crystal; space group; system; measured; functional; remark; result
orthorhombic AuK₃O₂; Ibam, orthorhombic; -; -; LDA; -; calculated smallest direct gap 2.234 eV
rhombohedral SnSe₂ (tin diselenide); R-3m, rhombohedral; -; SnSe2 (P-3m1): volume 25.64 Å³/atom (diffraction); r²SCAN+rVV10; -; volume 26.8 Å³/atom
MoRh2Zn; P4/mmm; -; -; vdW-DF2; -; elastic Debye temperature 374.5 K
Sc2TiAlO; P4/mmm; -; -; WC; doubtful: it includes the strain energy of another functional's geometry; formation energy -1.44 eV/atom
tetragonal AuScY; I4mm, tetragonal; -; -; GGA-PBEsol; -; elastic Debye temperature 206.4 K
hexagonal Gd2O2S; P-3m1; -; ordered moment 6.78 μB (powder, for Gd, 1.8 K, magnetisation plateau above 12 T); GGA-PBEsol; -; largest spin moment on one atom 6.853 μB
tetragonal ordered Hf₀.₅Zr₀.₅O₂; P-4m2, tetragonal; +1.5% shear strain between [001] and [110]; -; GLLB-SC; -; calculated smallest direct gap 7.524 eV
cubic ordered Mg₀.₇₅Zn₀.₂₅Te; P-43m, cubic; -; -; r²SCAN; -; "mean lattice thermal conductivity at 300 K 11.64 W/(m K); mean lattice thermal conductivity at 300 K with a single isotope of each element 12.14 W/(m K)"
15R-zinc sulfide; -; +1.2% uniaxial strain along [11-20]; unstrained ZnS (F-43m): highest zone-centre phonon 278 cm⁻¹ (at 16 K, by Raman scattering); r²SCAN; without LO-TO splitting; highest zone-center phonon 339 cm-1
monoclinic BiSc₃SeTe₅; Cm, monoclinic; +2% biaxial strain in the (100) plane, other dimensions held; -; LDA; -; calculated band gap 0.69 eV
monoclinic CrV₃Zr₄Ge₄; C2/m, monoclinic; at 5 GPa; -; GGA-PBEsol; -; density of states within about 0.4 eV of the Fermi level 0.505 states/eV per atom
hexagonal RuMo; P-6m2, hexagonal; -; -; optB88-vdW; -; "density of states within about 0.2 eV of the Fermi level 0.918 states/eV per atom; mean Fermi velocity 5.103 10⁵ m/s; Drude plasma energy (mean over directions) 7.325 eV; Drude plasma energy (in the basal plane) 7.643 eV; Drude plasma energy (along c) 6.642 eV; resistivity times mean free path, ρλ (mean over directions) 5.851 10⁻¹⁶ Ω m²"